Calculated properties

Task: estimate the HSE06@PBE result for Hf2LaKO6 [No. 121] (remark: doubtful).
Answer: calculated band gap 6.01 eV

Q: What does DFT (PBE) give for SnZrSr2O6 [No. 87]?
A: The energy of mixing from SrSnO3 and SrZrO3 in the I4/mcm structure is -17.92 meV/atom.

Task: estimate the PBE+D3 result for a neutral N interstitial in Cu2Zn [I4/mmm] (27-atom cell).
Answer: density of states within about 0.4 eV of the Fermi level 0.275 states/eV per atom

Q: What does DFT (PBE) give for a Zn atom occupying an Al lattice site (ZnAl) (next to 3 As and 1 P) in Al2PAs [No. 160] (1 in every 16 substituted)?
A: The substitution energy is 1.22 eV.

Task: estimate the DFT (PBE) result for a (001)-oriented surface of HfGeO4 [No. 88] (7.8 Å slab).
Answer: surface energy 0.97 J/m2

Task: estimate the PBE+D3(BJ) result for a nanosheet of MoSnS2Se2 [No. 8] (2 monolayers).
Answer: work function 5.47 eV

Task: estimate the DFT (PBEsol) result for a neutral vacancy on the N sublattice (VN) in GaInNSb [No. 160] (28-atom supercell).
Answer: density of states within about 0.4 eV of the Fermi level 0.214 states/eV per atom

Task: estimate the PET-OMat-S (machine-learned potential) result for NiPtAl14 [Cmmm].
Answer: formation energy -0.17 eV/atom

Q: What does SevenNet-l3i5 (machine-learned potential) give for Ga3In3TeSe5 [No. 6]?
A: The formation energy is -0.38 eV/atom.

Q: What does DFT (PBE) give for Si-I?
A: The calculated band gap is 0.59 eV.
When it is measured, the band gap is 1.1 eV (bulk).

Q: What does DFT (PBEsol) give for a (100)-oriented surface of RuCePO [No. 129] (4.0 Å slab)?
A: The surface energy is 1.63 J/m2.

Task: estimate the r2SCAN+D3(BJ) result for MoSTe [P63mc].
Answer: lattice constant a 3.346 Å, lattice constant c 13.09 Å, density 6.685 g/cm³, mean distance to the nearest neighbour 2.518 Å and mean spacing of the layers 6.546 Å

Task: estimate the r2SCAN meta-GGA result for a Mo atom occupying a Fe lattice site (MoFe) in Ni3FeB4 [No. 6] (1 in every 4 substituted).
Answer: density of states within about 0.4 eV of the Fermi level 0.320 states/eV per atom, spin polarisation near the Fermi level -7.55 %, net spin moment of the cell 4.678 μB and largest spin moment on one atom 1.790 μB

Task: estimate the rev-vdW-DF2 result for WVN2 [No. 44].
Answer: density of states within about 0.4 eV of the Fermi level 0.500 states/eV per atom

Q: What does PET-MAD-S 1.6 (machine-learned potential) give for orthorhombic PbCsBr3?
A: The volume is 38.5 Å³/atom.
As measured, it has a volume of 39.83 Å³/atom (diffraction).

Q: What does PBEsol+D3(BJ) give for a (110)-oriented surface of tetragonal GeO2 (9.4 Å slab) (remark: doubtful: it includes the strain energy of another functional's geometry)?
A: The surface energy is 1.47 J/m2.